First-principles data

Q: What does r²SCAN give for Ta4MoSSe9 (space group R3m)?
A: The D(E) averaged from about 0.4 eV below to about 0.4 eV above EF is 0.512 states/eV per atom.

Q: What does r²SCAN give for Fr3HBr2 (space group P-3m1)?
A: The ΔHf is -1.41 eV per atom.

Q: What does r2SCAN+rVV10 give for Nb3S2Te4 (space group P3m1)?
A: The V/N is 25.1 Å^3/atom.

Task: estimate the PBEsol result for Cd5ZnS4Te2 (space group P3m1).
Answer: C44 12.78 GPa, isotropic Poisson ratio (VRH) 0.370, isotropic aggregate VP 3.751 km s⁻¹, transverse sound velocity vt of the polycrystalline aggregate 1.706 km s⁻¹ and Debye temperature (elastic) 191.4 K

Q: What does vdW-DF-C09 give for SrY2Cl8 (space group P4/mmm) (remark: without LO-TO splitting)?
A: The ω_max(Γ) is 275 cm-1.

Task: estimate the PBEsol result for Hf6CoS2 (space group P-62m).
Answer: V/N 17.2 Å^3/atom

Q: What does PBEsol+SOC give for Ag2FeCuP2O8 (space group P-4) (ε_[001] = +3%, uniaxial)?
A: The magnetic moment is 0.36 μB/atom.

In the lab, unstrained MoGe2 (Pnma) shows a volume of 15.65 Å³/atom (diffraction).
Q: What does PET-OMAD-S (machine-learned potential) give for molybdenum digermanide (space group P6222) (-0.75% biaxial strain parallel to (0001))?
A: The V/N is 14.7 Å^3/atom.

Q: What does PET-OMat-S (machine-learned potential) give for Ti2IrPtNi2Ga2 (space group P-4m2) (remark: without LO-TO splitting)?
A: The ω_max(Γ) is 289 cm-1.

Q: What does HSE06+D3(BJ) give for CBr3F (space group Pnma) (at 3 GPa)?
A: The theoretical band gap is 4.66 eV.

Task: estimate the SevenNet-l3i5 (machine-learned potential) result for Ru4CuAl3 (space group R-3m).
Answer: C44 68.34 GPa, isotropic Poisson ratio (VRH) 0.351, isotropic aggregate VP 5.978 km s⁻¹, transverse sound velocity vt of the polycrystalline aggregate 2.860 km s⁻¹ and Debye temperature (elastic) 402.4 K

Measurements on unstrained VO2 (P21/c) find a band gap of 0.7 eV (300 K).
Task: estimate the SOGGA11 result for paramontroseite VO2 (space group Pnma) (-2.4% biaxial strain in the (010) plane, other dimensions held).
Answer: theoretical band gap 0.00 eV

Q: What does ωB97X give for ordered PbMgS0.5Se1.5 (space group P4mm)?
A: The theoretical band gap is 5.20 eV.

Task: estimate the HSE06 result for ordered Sc0.2Al0.4Ga0.4N (space group I-4m2) (+1% equibiaxial strain in (001), other strain components zero).
Answer: theoretical minimum direct band gap 3.707 eV, energy relative to the unstrained structure 2.902 meV/atom and direction-averaged in-plane stress σip (positive for tension) 4.062 GPa

Task: estimate the HSE06 result for ordered Ta3Ga0.5Al0.5 (space group P-6m2).
Answer: theoretical band gap 0.00 eV

Task: estimate the LAK result for V2SiP2S2 (space group P-6m2).
Answer: V/N 16.7 Å^3/atom

Q: What does SevenNet-0 (machine-learned potential) give for plutonium monosilicide (space group Pnma)?
A: The ΔHf is -0.49 eV per atom.

Task: estimate the PET-MAD-S 1.6 (machine-learned potential) result for ordered Cs0.25Rb0.25K0.5Cl (space group P2/m) (remark: without LO-TO splitting).
Answer: ω_max(Γ) 153 cm-1

Q: What does HSE06 give for TlSe-type In0.5Ga0.5Se (space group I4/mcm) (ε_[110] = +0.8%, uniaxial)?
A: The theoretical minimum direct band gap is 0.344 eV, the energy relative to the unstrained structure is 0.166 meV/atom and the axial stress under uniaxial loading (tensile positive) is 0.254 GPa.

Task: estimate the PET-OMAD-S (machine-learned potential) result for B2Sb3N4P (space group I-4m2).
Answer: V/N 13.4 Å^3/atom

Task: estimate the r²SCAN result for Ti4AlC2Te (space group P-6m2) (on the lattice of Ti4AlC2Se).
Answer: D(E) averaged from about 0.2 eV below to about 0.2 eV above EF 0.277 states/eV per atom

Q: What does PBEsol give for Cr3Zn3O8 (space group R-3m) (in the Mo3Zn3O8 lattice)?
A: The magnetic moment is 0.57 μB/atom.

Q: What does PBEsol give for ordered Na0.25Li0.75AuBr2 (space group R-3m) (+1.2% biaxial strain parallel to (0001))?
A: The energy relative to the unstrained structure is 0.381 meV/atom and the direction-averaged in-plane stress σip (positive for tension) is 0.218 GPa.

Q: What does M11 give for MgMnCl4 (space group P2/m)?
A: The highest spin moment of any atom is 4.775 μB.